First-principles data

We ran TASK on trigonal TiSnS4 in P-3m1 (biaxially strained by +1.5% in the (0001) plane) and found that its calculated E_g^dir is 0.927 eV.

When trigonal CoAuCu in P3m1 (biaxially strained by +2% in the (11-20) plane) is calculated with PBEsol+DMFT, the largest persistent d-electron local moment in the paramagnet is 1.582 Bohr magnetons, the highest instantaneous on-site magnetic moment of the d electrons is 1.854 Bohr magnetons and the mass enhancement factor is 6.459.

We ran HSE06+D3(BJ) on monoclinic InGaAt6 in C2 and found that its ΔH_f is -0.64 eV atom⁻¹.

We ran r2SCAN on monoclinic CsRb2NbSe3Te in Cm (under uniaxial strain of +2% in the [010] direction) (remark: without LO-TO splitting) and found that its highest Γ-point phonon frequency is 319 cm⁻¹.

We ran r2SCAN+D4 on rhombohedral Hg2Mg3S5 in R3m and found that its hole effective mass m_h* harmonically averaged over directions is 0.456 m0.

When tetragonal Cu2ZnI4 in P-42m is calculated with PET-OMat-S (machine-learned potential), the lowest ω_opt(Γ) (< 0 if imaginary) is 48.44 cm⁻¹.

When cubic CuAl5O8 in F-43m is calculated with MACE-MPA-0 (machine-learned potential), the compression modulus is 210 GPa.

We ran TASK on monoclinic CdHgZn2Te4 in Cm and found that its calculated E_g is 1.29 eV.

We ran r2SCAN on In2O3 in C2/m (+3% uniaxial strain along [100]) and found that its volume is 12.4 A^3/atom. When unstrained In2O3 (R-3c) is measured, the volume is 12.61 Å³/atom (diffraction).

We ran Stillinger-Weber (force field) on Cd2Hg2S3Se in Amm2 and found that its lowest ω_opt(Γ) (< 0 if imaginary) is 62.32 cm⁻¹.

We ran HSE06+BSE on rhombohedral TlHF2 in R-3m (under uniaxial strain of +0.5% in the [0001] direction) and found that its electron–hole binding energy of the lowest direct excitonic state is 1.036 eV, its E_opt (first bright exciton) is 4.508 eV and its refractive index at 589 nm including excitonic effects is 1.817.

We ran PET-MAD-S 1.6 (machine-learned potential) on orthorhombic Ge7C3 in Imm2 and found that its lowest ω_opt(Γ) (< 0 if imaginary) is 64.67 cm⁻¹.

When monoclinic NaY2AgSe4 in P2/m is calculated with MS2 (remark: doubtful), the electron effective mass m* is 0.59 m0.

We ran mBEEF on LiN3 in C2/m and found that its volume is 11.0 A^3/atom.

When tetragonal VRuSi in I4mm is calculated with r2SCAN, the product of resistivity and electron mean free path in the ab plane is 13.54 10⁻¹⁶ Ω m² and the ρ_0 × λ (∥ c) is 7.988 10⁻¹⁶ Ω m².

When chalcopyrite magnesium silicon arsenide (pressurized to 1 GPa) is calculated with r2SCAN, the volume is 23.0 A^3/atom.

We ran AK13 on orthorhombic LiYLuF7 in Amm2 and found that its average electronic part of the relative permittivity is 1.908 and its zero-frequency electronic refractive index (directional average) is 1.381.

When orthorhombic MgAu2SiSe4 in Pmn21 is calculated with DD-r2SCANH, the calculated E_g^dir is 2.455 eV.

When rhombohedral In3GaP2Sb2 in R3m is calculated with PBEsol, the ΔH_f is -0.13 eV atom⁻¹.

We ran PBEsol on BaN6 in Fddd (remark: doubtful) and found that its hole effective mass m_h* harmonically averaged over directions is 4.045 m0.

When karelianite (vanadium sesquioxide) (biaxially strained by -1% in the (10-10) plane) is calculated with PBEsol+DMFT, the largest persistent d-electron local moment in the paramagnet is 1.069 Bohr magnetons, the highest instantaneous on-site magnetic moment of the d electrons is 1.878 Bohr magnetons and the mass enhancement factor is 2.992.

We ran HSE06 on tetragonal SnSiAs2 in I-42d and found that its near-Fermi-level density of states (DOS, window half-width ≈ 0.2 eV) is 0.034 states/eV per atom.

When orthorhombic BeAg2I2Br2 in Fmm2 is calculated with PBEsol, the static k value is 6.4.

We ran MS0 on tetragonal NbRuAl2 in P4/mmm and found that its near-Fermi-level density of states (DOS, window half-width ≈ 0.2 eV) is 0.574 states/eV per atom and its ⟨v_F⟩ is 4.181 10⁵ m/s.

When Hf4RhAu in P4/mmm is calculated with r2SCAN, the phonon contribution to the basal-plane electrical resistivity at room temperature is 19.24 uOhm cm, the phonon-limited electrical resistivity ρ_c at room temperature is 53.76 uOhm cm, the electron-phonon coupling constant λ is 0.307 and the electronic mean free path ℓ at room temperature is 7.168 nm.

When cubic Sc3AlN4 in Pm-3m (under uniaxial strain of -0.75% in the [001] direction) is calculated with PBEsol (remark: without LO-TO splitting), the highest Γ-point phonon frequency is 572 cm⁻¹.

We ran BEEF-vdW on tetragonal Fe3N2 in I4/mmm (under uniaxial strain of +1.5% in the [100] direction) (remark: not the ground state) and found that its total magnetic moment per atom is 0.00 μB/atom.

We ran PBEsol on Zn3STe2 in P3m1 and found that its volume is 24.9 A^3/atom.

We ran HSEsol on cubic Rb2NaAlCl6 in Fm-3m and found that its calculated E_g is 5.52 eV.

We ran HSE06 on tetragonal ScAgAu in I4mm and found that its elastic stiffness constant C13 is 75.36 GPa, its elastic stiffness constant C33 is 195.8 GPa, its elastic stiffness constant C44 is 57.76 GPa and its Poisson's ratio ν_H in the Hill approximation is 0.307.

We ran MACE-MPA-0 (machine-learned potential) on tetragonal Ba2Sr2ZnAu in P-4m2 and found that its Hill shear modulus is 7.28 GPa, its Young's modulus E in the Hill approximation is 19.39 GPa, its frequency of the highest optical mode at Γ in the computed cell is 104.5 cm⁻¹, its ΔE_mix vs. P4/mmm Sr4ZnAu and P4/mmm Ba4ZnAu is 3.012 meV atom⁻¹, its Poisson's ratio ν_H in the Hill approximation is 0.332 and its polycrystalline longitudinal sound velocity is 2.498 km s⁻¹.

When tetragonal tantalum trialuminide (TaAl3) in P4/mmm is calculated with r2SCAN, the volume is 16.4 A^3/atom. When TaAl3 (I4/mmm) is measured, the volume is 15.75 Å³/atom (293 K, diffraction).